{"compound": "GeSe", "system": "sheet, +3% uniaxial strain along a shortest lattice vector", "method": "PBE", "remark": "doubtful: the k-points may have missed a band edge, or a crossing of bands", "computed minimum direct band gap [eV]": 1.000}
{"compound": "tetragonal F1 I1 K2", "space_group": "P4/mmm", "system": "pressure: 1 GPa", "method": "HSE06@PBE", "computed minimum direct band gap [eV]": 3.964}
{"compound": "monoclinic Ca1 O6 V2", "space_group": "C2/m", "method": "PBE0", "computed minimum direct band gap [eV]": 5.192}
{"compound": "CsSrBr3", "space_group": "Pm-3m", "system": "on the lattice of CsCaBr3", "method": "HSE06@PBE", "computed minimum direct band gap [eV]": 5.857}
{"compound": "hexagonal Al1 N1 O4", "space_group": "P6_3mc", "method": "PBEsol", "computed minimum direct band gap [eV]": 4.563}
{"compound": "rutile SnO2", "space_group": "P4_2/mnm", "method": "revTPSS", "computed minimum direct band gap [eV]": 1.003, "measured": "band gap = 3.5 eV (approximate)"}
{"compound": "Ga10P8SbAs", "space_group": "Pm", "method": "HSE03", "computed minimum direct band gap [eV]": 0.955}
{"compound": "cubic AgNbO3", "method": "r2SCAN", "computed minimum direct band gap [eV]": 1.913, "measured": "AgNbO3 (Pbcm): band gap = 2.8 eV (polycrystal, UV-vis absorption)"}
{"compound": "trigonal ordered W0.5Mo0.5STe", "space_group": "P3m1", "method": "HSE06@PBE", "computed minimum direct band gap [eV]": 1.916}
{"compound": "monoclinic C1 O8 Si3", "space_group": "C2", "system": "(001) in-plane biaxial strain of +1.5%", "method": "GW (G₀W₀@PBE)", "computed minimum direct band gap [eV]": 8.845}
{"compound": "tetragonal Hg1 Mg2 Se1 Te2", "space_group": "I-4m2", "method": "HSE03", "computed minimum direct band gap [eV]": 1.410}
{"compound": "orthorhombic N2 O1 Ti2", "space_group": "Cmc2_1", "system": "uniaxial strain ε = +0.5% along [100]", "method": "LDA", "computed minimum direct band gap [eV]": 2.188}
{"compound": "CaCdF4", "space_group": "P4/mmm", "method": "revPBE", "computed minimum direct band gap [eV]": 4.448}
{"compound": "orthorhombic Ge2 O3", "space_group": "Cmcm", "method": "rev-vdW-DF2", "computed minimum direct band gap [eV]": 2.416}
{"compound": "orthorhombic ordered Mg0.4Cd0.2Zn0.4Se", "space_group": "Imm2", "method": "PBEsol", "computed minimum direct band gap [eV]": 1.365}
{"compound": "cubic O3 Pb1 Sn1", "space_group": "Pm-3m", "system": "keeping the PbTiO3 lattice", "method": "HSE03", "computed minimum direct band gap [eV]": 3.902, "measured": "unstrained O3 Pb1 Sn1 (Fd-3m): band gap = 2.8 eV (powder, UV-vis diffuse reflectance)"}
{"compound": "wurtzite CdS", "space_group": "P63mc", "method": "PBE0@PBE", "computed minimum direct band gap [eV]": 2.849, "measured": "band gap = 2.42 eV"}
{"compound": "orthorhombic ordered W0.75Mo0.25O3", "space_group": "Pmm2", "system": "uniaxial strain ε = -1.5% along [010]", "method": "HSE06", "computed minimum direct band gap [eV]": 1.469}
{"compound": "monoclinic Ag1 Al1 Mo2 O8", "space_group": "P2", "system": "(001) in-plane biaxial strain of -3%", "method": "HSE06@PBE", "computed minimum direct band gap [eV]": 2.451}
{"compound": "In1 Te1", "system": "isolated sheet", "method": "WC", "computed minimum direct band gap [eV]": 1.409}
{"compound": "orthorhombic As1 O4 Ta1", "space_group": "Cmmm", "system": "pressure: 4.5 GPa", "method": "HSE06@PBE", "computed minimum direct band gap [eV]": 1.958}
{"compound": "monoclinic ordered Ga0.75Al0.25N", "space_group": "Pm", "system": "(001) in-plane biaxial strain of -3%", "method": "GW (G₀W₀@PBE)", "computed minimum direct band gap [eV]": 3.704, "measured": "Ga0.75Al0.25N (alloy, P63mc): band gap = 3.95 eV (film, 106 nm, 300 K, spectroscopic ellipsometry)"}
{"compound": "Zn2SSe", "space_group": "P3m1", "system": "-1.5% biaxial strain in the (0001) plane", "method": "HSE06@PBE", "computed minimum direct band gap [eV]": 2.395}
{"compound": "monoclinic Al2 Br1 Cl2 P1", "space_group": "P2/m", "method": "rev-vdW-DF2", "computed minimum direct band gap [eV]": 1.925}